Computed values

Ga2B4As3Bi3 in P3m1 was studied in r2SCAN meta-GGA, where its density equals 7.077 g/cm³, its mean distance to the nearest neighbour equals 2.272 Å, its lattice constant a equals 3.848 Å, its lattice constant c equals 18.92 Å and its mean distance from the Bi site to its first shell of neighbours equals 2.367 Å.
tetragonal ZnAgVO₄ in No. 82 was studied in PET-OMat-S (machine-learned potential), where its elastic constant C44 equals 19.42 GPa, its Poisson's ratio (Hill average) equals 0.329, its longitudinal speed of sound in a polycrystal equals 4.040 km/s, its transverse speed of sound in a polycrystal equals 2.041 km/s and its elastic Debye temperature equals 270.9 K.
rhombohedral Ag₃AuSe₂ in No. 155 was studied in r2SCAN meta-GGA (remark: without LO-TO splitting), where its highest zone-center phonon equals 234 cm-1.
half-Heusler TaPtGa (uniaxial strain ε = +2% along [110]) was studied in DFT (PBEsol), where its energy relative to the unstrained cell equals 4.521 meV/atom and its uniaxial stress, positive in tension equals 4.336 GPa.
monoclinic YLu₂F₃Br₆ in No. 12 was studied in HSE06+D3(BJ), where its theoretical smallest direct gap equals 4.989 eV.
GaB2N2P in I-4m2 was studied in HSE06@PBE, where its theoretical band gap equals 1.8 eV.
Experimentally, PtB (P63/mmc) has a volume of 9.91 Å³/atom (diffraction). Within r2SCAN+SOC, tetragonal platinum monoboride (PtB) in No. 141 is found to have a volume of 11 Å³/atom.
orthorhombic YNi₄Al in No. 65 was studied in DFT (PBEsol), where its bulk modulus equals 154 GPa.
LaAl2B2 in P-3m1 (on the lattice of LaAl2C2) was studied in vdW-DF-cx, where its density of states within about 0.2 eV of the Fermi level equals 0.410 states/eV per atom.
tetragonal AgHg₂InSe₄ in No. 121 was studied in SOGGA, where its lowest optical phonon at the zone centre (negative if imaginary) equals 21.31 cm⁻¹.
hexagonal ruthenium monoboride (RuB) in No. 187 was studied in DFT (PBEsol), where its density of states within about 0.2 eV of the Fermi level equals 0.269 states/eV per atom, its mean Fermi velocity equals 6.717 10⁵ m/s, its Drude plasma energy (mean over directions) equals 5.881 eV, its Drude plasma energy (in the basal plane) equals 6.704 eV, its Drude plasma energy (along c) equals 3.724 eV and its resistivity times mean free path, ρλ (mean over directions) equals 10.44 10⁻¹⁶ Ω m².
monoclinic ordered Sc₀.₅Al₀.₂₅Ga₀.₂₅N in No. 12 was studied in HSE06 hybrid DFT, where its theoretical band gap equals 2.3 eV.
Mo2TaVC2 in Cm was studied in DFT (PBEsol) (remark: without LO-TO splitting), where its highest zone-center phonon equals 741 cm-1.
trigonal ordered Cs₀.₅K₀.₅AgTe in No. 164 was studied in PBEsol+D3(BJ), where its theoretical band gap equals 0.7 eV.
CuAu-ordered Al₀.₅Ga₀.₅N was studied in PET-OMAD-S (machine-learned potential), where its elastic Debye temperature equals 707.6 K.
Within r2SCAN+rVV10, rhombohedral ordered Sn₀.₄Ge₀.₆Se₀.₂Te₀.₈ in No. 160 ((112̄0) in-plane biaxial strain of -2.4%) is found to have a strain normal to the (11-20) plane of 1.170 %.